Calculated properties

When Cd2SSe (R3m) is calculated with Stillinger-Weber (force field), the elastic stiffness c44 is 33.44 GPa.

When L12 Pd₃Sc is calculated with DFT-LDA, the elastic stiffness c44 is 105.1 GPa, the Poisson's ratio νH in the Hill approximation is 0.319, the longitudinal wave velocity of the polycrystalline aggregate is 5.365 km/s, the transverse acoustic velocity vT in polycrystalline form is 2.764 km/s and the Debye characteristic temperature from elastic data is 374.7 K.

When Ca2CoO2Cl2 (I4/mmm) is calculated with MACE-MPA-0 (machine-learned potential), the elastic stiffness c44 is 25.27 GPa, the Poisson's ratio νH in the Hill approximation is 0.277, the longitudinal wave velocity of the polycrystalline aggregate is 5.224 km/s, the transverse acoustic velocity vT in polycrystalline form is 2.903 km/s and the Debye characteristic temperature from elastic data is 376.8 K.

We ran SevenNet-0 (machine-learned potential) on ordered HgSe₀.₅Te₀.₅ (P3m1) (constrained to the Cd₂SeTe lattice) and found that its elastic stiffness c44 is 5.24 GPa, its Poisson's ratio νH in the Hill approximation is 0.446, its longitudinal wave velocity of the polycrystalline aggregate is 2.482 km/s, its transverse acoustic velocity vT in polycrystalline form is 0.776 km/s and its Debye characteristic temperature from elastic data is 81.93 K.

When TaSi2C3 (P3m1) is calculated with SevenNet-0 (machine-learned potential), the elastic stiffness c44 is 57.78 GPa, the Poisson's ratio νH in the Hill approximation is 0.327, the longitudinal wave velocity of the polycrystalline aggregate is 6.963 km/s, the transverse acoustic velocity vT in polycrystalline form is 3.528 km/s and the Debye characteristic temperature from elastic data is 519.2 K.

When AgAlLi₂ (F4̄3m) is calculated with rev-vdW-DF2, the elastic stiffness c44 is 48.39 GPa, the Poisson's ratio νH in the Hill approximation is 0.267, the longitudinal wave velocity of the polycrystalline aggregate is 4.705 km/s, the transverse acoustic velocity vT in polycrystalline form is 2.654 km/s and the Debye characteristic temperature from elastic data is 350.9 K.

When CN₂Nb₂Ti (P3m1) is calculated with PET-OMAD-S (machine-learned potential), the elastic stiffness c44 is 171.6 GPa, the Poisson's ratio νH in the Hill approximation is 0.286, the longitudinal wave velocity of the polycrystalline aggregate is 7.972 km/s, the transverse acoustic velocity vT in polycrystalline form is 4.367 km/s and the Debye characteristic temperature from elastic data is 665.8 K.

We ran rVV10 on Au (Fm-3m) and found that its elastic stiffness c44 is 23.65 GPa, its Poisson's ratio νH in the Hill approximation is 0.440, its longitudinal wave velocity of the polycrystalline aggregate is 2.953 km/s, its transverse acoustic velocity vT in polycrystalline form is 0.964 km/s and its Debye characteristic temperature from elastic data is 123.1 K. Experiment gives it a C44 of 42 GPa (fcc, 298 K), a Poisson's ratio of 0.44 (annealed), a longitudinal speed of sound of 3240 m/s (293 K, hard drawn), a transverse speed of sound of 1.2 km/s (polycrystal, 295 K) and a Debye temperature of 170 K (fcc).

When fcc copper is calculated with DFT (PBE), the elastic stiffness c44 is 77.73 GPa, the Poisson's ratio νH in the Hill approximation is 0.338, the longitudinal wave velocity of the polycrystalline aggregate is 4.830 km/s, the transverse acoustic velocity vT in polycrystalline form is 2.390 km/s and the Debye characteristic temperature from elastic data is 348.9 K. As measured, it has a C44 of 75 GPa (from elastic measurements), a Poisson's ratio of 0.343 (annealed), a longitudinal speed of sound of 4700 m/s (typical value), a transverse speed of sound of 2.26 km/s (293 K, isotropic solid) and a Debye temperature of 343 K (low-temperature value).

We ran DFT (PBE) on NbC (Fm-3m) (on the lattice of VC) and found that its elastic stiffness c44 is 227.8 GPa, its Poisson's ratio νH in the Hill approximation is 0.286, its longitudinal wave velocity of the polycrystalline aggregate is 11.00 km/s, its transverse acoustic velocity vT in polycrystalline form is 6.020 km/s and its Debye characteristic temperature from elastic data is 961.3 K. In the lab, unstrained NbC (NaCl type, Fm-3m) shows a Debye temperature of 637 K (298 K, diffraction, X-ray Debye-Waller factors). In the lab, unstrained NbC (cubic, Fm-3m) shows a Poisson's ratio of 0.22 (293 K).

We ran DFT (PBEsol) on AsGaIn₂P₂ (P3m1) and found that its elastic stiffness c44 is 29.31 GPa, its Poisson's ratio νH in the Hill approximation is 0.283, its estimated Vickers hardness (empirical correlation) is 5.037 GPa, its longitudinal wave velocity of the polycrystalline aggregate is 4.731 km/s, its transverse acoustic velocity vT in polycrystalline form is 2.602 km/s and its Debye characteristic temperature from elastic data is 297.3 K.

When ordered Ta₀.₄Nb₀.₆P (R3̄m) is calculated with PET-MAD-S 1.6 (machine-learned potential), the elastic stiffness c44 is 75.20 GPa, the Poisson's ratio νH in the Hill approximation is 0.337, the longitudinal wave velocity of the polycrystalline aggregate is 5.333 km/s, the transverse acoustic velocity vT in polycrystalline form is 2.647 km/s and the Debye characteristic temperature from elastic data is 348.0 K.

We ran DFT (PBE) on InLi₂Pt (F4̄3m) and found that its elastic stiffness c44 is 42.97 GPa and its Poisson's ratio νH in the Hill approximation is 0.367.

We ran MACE-MPA-0 (machine-learned potential) on ordered HfSn₀.₅Si₀.₅O₄ (I4̄m2) and found that its elastic stiffness c44 is 28.40 GPa, its Poisson's ratio νH in the Hill approximation is 0.378, its longitudinal wave velocity of the polycrystalline aggregate is 6.142 km/s, its transverse acoustic velocity vT in polycrystalline form is 2.718 km/s and its Debye characteristic temperature from elastic data is 395.9 K.

We ran PET-MAD-S 1.6 (machine-learned potential) on C₄Ta₃W (R3̄m) and found that its elastic stiffness c44 is 214.1 GPa, its Poisson's ratio νH in the Hill approximation is 0.275, its longitudinal wave velocity of the polycrystalline aggregate is 5.667 km/s, its transverse acoustic velocity vT in polycrystalline form is 3.155 km/s and its Debye characteristic temperature from elastic data is 471.8 K.

We ran MACE-MPA-0 (machine-learned potential) on NbO₆RuSr₂ (P4/mmm) and found that its elastic stiffness c44 is 55.48 GPa.